When the As 3d core level of PdAsS [P213] (reference: arsenic, in space group 166) is calculated with r2SCAN meta-GGA, the binding energy relative to the Fermi level is 41.30 eV, the core-level binding energy shift is -0.40 eV, the initial-state shift is -0.16 eV and the final-state part of the XPS binding energy shift is -0.23 eV.
When CoMnTeO6 [P42nm] (at 600 K) is calculated with r²SCAN+U, the cubic force at classical thermal amplitudes (% of harmonic) is 19, the four-phonon scattering as a percentage of all scattering of heat-carrying phonons is 5 and the tunnelling contribution as a percentage of thermal conductivity is 5.
We ran r²SCAN+rVV10 on InSe3 [P1] and found that its average self-force constant of In is 129 N/m and its average self-force constant of Se is 107 N/m.
When NiTaO4 [P2/c] is calculated with r²SCAN+U, the average self-force constant of Ni is 340 N/m, the average self-force constant of Ta is 400 N/m and the average self-force constant of O is 222 N/m.
When RbAgO [I4/mmm] is calculated with r2SCAN meta-GGA (remark: without LO-TO splitting), the highest phonon wavenumber at q = 0 (without LO–TO splitting) is 500 cm^-1.
We ran r²SCAN+rVV10 on Zr2Br3Cl3 [P-62m] and found that its Zr phonon band center is 170 cm^-1, its Br phonon band center is 114 cm^-1 and its Cl phonon band center is 180 cm^-1.
When Ba3BiO [Pm-3m] is calculated with r²SCAN+rVV10 (remark: without LO-TO splitting), the highest phonon wavenumber at q = 0 (without LO–TO splitting) is 215 cm^-1.
We ran r2SCAN meta-GGA on SrCa3S4 [Cmmm] (at 300 K) and found that its cubic force at classical thermal amplitudes (% of harmonic) is 18, its four-phonon scattering as a percentage of all scattering of heat-carrying phonons is 11 and its tunnelling contribution as a percentage of thermal conductivity is 2.
When apatite-type Ba10(PO4)6S is calculated with r2SCAN meta-GGA, the volume is 17.1 Å³/atom. Experiment gives Ba10(PO4)6S (P-3) a volume of 17.00 Å³/atom (diffraction).
We ran r2SCAN meta-GGA on Ba2Ge [Pnma] and found that its √⟨u²⟩ per Cartesian component for Ba at 298 K is 0.147 Å and its √⟨u²⟩ per Cartesian component for Ge at 298 K is 0.139 Å.
When SrYGa3O7 [Cmm2] is calculated with r2SCAN meta-GGA, the distance to the convex hull is 30 meV atom⁻¹, the atomization energy per atom is 5.53 eV/atom and the crystallographic density Dx is 5.01 g/cm3.
When Sr2ZnAsP [Cmc2_1] is calculated with r²SCAN+rVV10, the maximum phonon wavenumber is 279 cm^-1, the maximum ωLO(Γ) is 278 cm^-1, the phonon band centre is 147 cm^-1, the Debye temperature from the mean phonon frequency is 282 K, the largest phonon band gap is 0 cm^-1 and the zero-point energy (ZPE) is 27.3 meV atom⁻¹.
We ran r²SCAN+U on MnNbO3 [P-1] and found that its magnetization M is 0.00 μB per atom.
When MoO2F2 [Pmc2_1] is calculated with r²SCAN and r²SCAN+rVV10 (remark: signs depend on the cell's orientation), the electro-optic tensor element r33 is 16.4 pm/V, the electro-optic tensor element r13 is 1.74 pm/V, the electro-optic tensor element r23 is -0.78 pm/V, the electro-optic tensor element r51 is 0.58 pm/V and the electro-optic tensor element r42 is -0.04 pm/V.
We ran r2SCAN meta-GGA on double perovskite Ca2AlTaO6 and found that its conduction-band Fröhlich electron–phonon coupling constant is 3.56, its electron-polaron binding energy Eb is 305 meV, its polaron mass for electrons is 3.8 m₀ and its mean polar LO phonon energy is 82 meV.
We ran r²SCAN + spin-orbit coupling on hole carriers in AgMgInF6 [P4_2nm] (remark: The holes are so heavy that they may hop rather than move in bands, which the calculation assumes) and found that its maximum power factor divided by relaxation time at 300 K is 25 ×10¹⁰ W/(m K² s), its maximum power factor divided by relaxation time at 600 K is 24 ×10¹⁰ W/(m K² s) and its maximum power factor divided by relaxation time at 900 K is 20 ×10¹⁰ W/(m K² s).
We ran r2SCAN meta-GGA on BaPtTeO6 [P312] (at 600 K) and found that its median mean free path of heat-carrying phonons is 12 nm, its κ-weighted median phonon speed is 2.4 km s⁻¹ and its median lifetime of heat-carrying phonons is 6.0 ps.
When TlZnAsO4 [P21] is calculated with r2SCAN meta-GGA (remark: signs depend on the cell's orientation), the electro-optic tensor element r12 is 0.34 pm/V and the electro-optic tensor element r63 is 0.12 pm/V.
When CoGe2 [I4/mcm] is calculated with r2SCAN meta-GGA, the vibrational free energy F_vib at T = 50 K is 31 meV atom⁻¹, the vibrational free energy F_vib at T = 100 K is 27 meV atom⁻¹, the vibrational free energy F_vib at T = 200 K is 9 meV atom⁻¹, the vibrational free energy F_vib at T = 298 K is -20 meV atom⁻¹, the vibrational free energy F_vib at T = 600 K is -152 meV atom⁻¹ and the vibrational free energy F_vib at T = 1000 K is -386 meV atom⁻¹.
When Cu2TiS3 [C2/m] is calculated with HSE06 + spin-orbit coupling, the intrinsic charge-carrier density (ni, 600 K) is 7.8e+15 cm^-3 and the intrinsic charge-carrier density (ni, 900 K) is 4.5e+17 cm^-3.
We ran r²SCAN+rVV10 on CrNbS5 [P2_1/m] and found that its vibrational free energy F_vib at T = 50 K is 47 meV atom⁻¹, its vibrational free energy F_vib at T = 100 K is 45 meV atom⁻¹, its vibrational free energy F_vib at T = 200 K is 33 meV atom⁻¹, its vibrational free energy F_vib at T = 298 K is 12 meV atom⁻¹, its vibrational free energy F_vib at T = 600 K is -92 meV atom⁻¹ and its vibrational free energy F_vib at T = 1000 K is -288 meV atom⁻¹.
When Bi3AsSe3 [P2_1/m] is calculated with r²SCAN+rVV10, the distance to the convex hull is 59 meV atom⁻¹, the atomization energy per atom is 2.95 eV/atom, the crystallographic density Dx is 7.49 g/cm3 and the ΔHf (incl. SOC) is -0.173 eV/atom.
We ran r2SCAN meta-GGA on Bi(CO3)F [P-62m] (remark: signs depend on the cell's orientation) and found that its second-order NLO tensor element d11 is 2.00 pm/V.
We ran r2SCAN meta-GGA on Y3CuSiSe7 [P6_3] and found that its dominant Raman mode frequency is 226 cm^-1, its area fraction of the most intense Raman line in per cent is 36, its scattering efficiency of the most intense Raman band is 1200 ×10⁻⁹ per cm per sr, its spectrally integrated Raman efficiency (all bands) is 3300 ×10⁻⁹ per cm per sr and its average ion-clamped dielectric constant is 7.97.
When electrons in ScIrF6 [R-3] is calculated with r²SCAN + spin-orbit coupling, the Seebeck coefficient S at T = 600 K and doping concentration 1e+18 cm⁻³ is -795 μV K⁻¹, the Seebeck coefficient S at T = 600 K and doping concentration 1e+19 cm⁻³ is -597 μV K⁻¹, the Seebeck coefficient S at T = 600 K and doping concentration 1e+20 cm⁻³ is -398 μV K⁻¹ and the Seebeck coefficient S at T = 600 K and doping concentration 1e+21 cm⁻³ is -200 μV K⁻¹.
We ran r²SCAN+rVV10 on La2OTe2 [Ibam] (at 300 K) and found that its lattice thermal conductivity is 2.4 W m-1 K-1, its κ_lat without phonon-isotope scattering is 2.4 W m-1 K-1, its lattice thermal conductivity at a grain size of 100 nm is 1.8 W m-1 K-1, its phonon thermal diffusivity is 1.7 mm²/s, its isochoric heat capacity per unit volume is 1.40 MJ/(m³ K) and its mode-heat-capacity-weighted average anharmonic linewidth as a percentage of frequency is 2.5.
We ran r2SCAN meta-GGA on YZnAsO [R-3m] (at 600 K) and found that its lattice thermal conductivity κL in the a direction is 3.0 W m-1 K-1, its phonon thermal conductivity along b is 3.0 W m-1 K-1 and its LTC along the c-axis is 1.9 W m-1 K-1.
We ran r2SCAN meta-GGA on DyAl3(BO3)4 [R32] and found that its √⟨u²⟩ per Cartesian component for Dy at 0 K is 0.032 Å, its √⟨u²⟩ per Cartesian component for Al at 0 K is 0.042 Å, its √⟨u²⟩ per Cartesian component for B at 0 K is 0.049 Å and its √⟨u²⟩ per Cartesian component for O at 0 K is 0.052 Å.
When YCu4Al8 [I4/mmm] is calculated with r2SCAN meta-GGA, the plasma energy ħω_p along a is 4.5 eV and the c-axis plasma frequency is 4.6 eV.
We ran HSE06 + spin-orbit coupling on hole carriers in In3AlO6 [R-3] and found that its maximum power factor divided by relaxation time at 300 K is 21 ×10¹⁰ W/(m K² s), its maximum power factor divided by relaxation time at 600 K is 24 ×10¹⁰ W/(m K² s) and its maximum power factor divided by relaxation time at 900 K is 25 ×10¹⁰ W/(m K² s).
We ran HSE06 + spin-orbit coupling on hole carriers in anorpiment (As2S3) [P-1] and found that its Seebeck coefficient S at T = 600 K and doping concentration 1e+18 cm⁻³ is 618 μV K⁻¹, its Seebeck coefficient S at T = 600 K and doping concentration 1e+19 cm⁻³ is 420 μV K⁻¹, its Seebeck coefficient S at T = 600 K and doping concentration 1e+20 cm⁻³ is 226 μV K⁻¹ and its Seebeck coefficient S at T = 600 K and doping concentration 1e+21 cm⁻³ is 67 μV K⁻¹.
We ran r²SCAN+rVV10 on wurtzite AlSb [P6_3mc] (at 600 K) and found that its a-axis lattice thermal conductivity of a single 100 nm grain is 8.8 W m-1 K-1, its b-axis lattice thermal conductivity of a single 100 nm grain is 8.8 W m-1 K-1 and its intragranular κ_lat along the c axis (grain size 100 nm) is 8.1 W m-1 K-1.